DFT results

Cs1 O6 Ta1 W1 (Imma, No. 74) by r²SCAN -> volume 15.6 Å3/atom
Co6 Fe3 Ge3 O16 (Cm, No. 8) by r2SCAN+U (remark: the magnetic order is undecided) -> max. atomic moment 3.92 Bohr magnetons, μ0M 1.03 T, energy by which FM order is favored over the best competing order -27 meV per magnetic atom
Mn3Rh4Bi (Im-3m) by r2SCAN+rVV10 -> magnetic moment 1.77 μB/atom
YNi3ZnAl (P2/m) by r²SCAN -> volume 14.5 Å3/atom
tetragonal CsAuCl3 perovskite (I4/mmm, No. 139), start: r²SCAN by G0W0@r2SCAN -> minimum over k of Ec(k) − Ev(k) in r2SCAN-based G0W0 1.16 eV, lowest direct bandgap relative to the fundamental bandgap (one-shot GW from r2SCAN) 0.04 eV
F6 Mn1 Ti1 (R-3, No. 148) by GGA-PBE -> density ρ 2.87 g/cm^3, formation energy ΔEcp relative to the most competing phases -67 meV/atom, atomisation energy per atom 5.06 eV atom⁻¹ [experiment: F6 Mn1 Ti1 (VF3 type, R-3c): density 3.09 g/cm³ (powder, X-ray density)]
Rb2 Te5 (C2/m, No. 12) by HSE -> computed energy gap 0.83 eV
Cs2 O1 (Pbcn, No. 60) by r2SCAN+rVV10 -> volume 30.5 Å3/atom [experiment: Cs2 O1 (R-3m): volume 33.10 Å³/atom (diffraction)]